Simulation summary

Task: estimate the r²SCAN+rVV10 result for CuGaGe2P4 [I-4].
Answer: formation enthalpy -0.24 eV per atom

Q: What does DFT-r2SCAN give for Sr2ScRhO6 [P2_1/c]?
A: The cell volume per atom is 12.6 Å³ per atom.

Task: estimate the DFT-r2SCAN result for CsYIr4Si4 [P4/mmm].
Answer: D_calc 8.98 g/cm3, decomposition energy ΔEd (compound minus competing phases) 42 meV atom⁻¹, atomization energy per atom 6.04 eV per atom and DOS at the Fermi level 0.35 per eV per atom

Task: estimate the r²SCANh result for Ruddlesden-Popper strontium orthotitanate.
Answer: theoretical smallest direct gap 3.47 eV, theoretical band gap with SOC 3.29 eV, D_calc 5.05 g/cm3 and decomposition energy ΔEd (compound minus competing phases) -11 meV atom⁻¹
Measurements on it find a band gap of 3.52 eV (powder, 295 K, diffuse reflectance) and a density of 4.7 g/cm³.

Task: estimate the DFT-r2SCAN result for Cs4NaSnWO3F9 [R3m].
Answer: shear elastic modulus 11 GPa and Young's modulus (Y) 29 GPa

Q: What does DFT-HSE06 give for Ba6MgPd2W3O18 [I4/mmm]?
A: The theoretical VBM–CBM gap is 1.90 eV.

Q: What does the study of adsorption in HSE06 (starting from r²SCAN's structures) give for the (001) surface plane of BaSrC3 [C2/m]?
A: The HSE06-calculated oxygen adsorption energy ΔE_O is 0.19 eV, the HSE06-calculated sulfur adsorption energy ΔE_S is -1.62 eV and the HSE06 adsorption energy difference ΔE_O* − ΔE_S* is 1.81 eV.

Task: estimate the DFT-r2SCAN result for RbAg2AsS4 [I-42m].
Answer: formation enthalpy -0.47 eV per atom

Q: What does RPA on RPBE's orbitals, for r²SCAN's lowest face give for Zr3Al [Pm-3m]?
A: The surface energy in the random phase approximation is 1.94 J/m².

Q: What does DFT-r2SCAN give for KB4O6 [P-3]?
A: The theoretical VBM–CBM gap is 3.06 eV.

Task: estimate the DFT-HSE06 result for CuInMo2O8 [P-1].
Answer: theoretical smallest direct gap 3.15 eV and theoretical band gap with SOC 2.97 eV

Q: What does DFT-r2SCAN give for BeThSiO5 [P2_1/c]?
A: The cell volume per atom is 11.7 Å³ per atom.

Task: estimate the DFT-r2SCAN result for CsZr8Se9 [P-6m2].
Answer: formation enthalpy -1.52 eV per atom

Q: What does DFT-r2SCAN give for Li3BN2 (lithium boron nitride) [P4_2/mnm]?
A: The D_calc is 1.78 g/cm3, the decomposition energy ΔEd (compound minus competing phases) is -200 meV atom⁻¹ and the atomization energy per atom is 4.37 eV per atom.
In the lab, Li3BN2 (α, tetragonal, P42212) shows a density of 1.747 g/cm³ (calculated from X-ray cell).

Task: estimate the r²SCAN+rVV10 result for the (100) surface plane of beta-NaFeO2-type cadmium germanium nitride.
Answer: semilocal EA 4.53 eV and ionisation energy I at the semilocal level 5.99 eV

Q: What does G0W0 with the Bethe-Salpeter equation (from r²SCAN) give for Se8O15 [C2]?
A: The theoretical G0W0+BSE optical gap is 1.76 eV, the lowest direct exciton energy (G0W0+BSE) is 1.77 eV and the theoretical exciton binding energy included in the optical gap is 0.78 eV.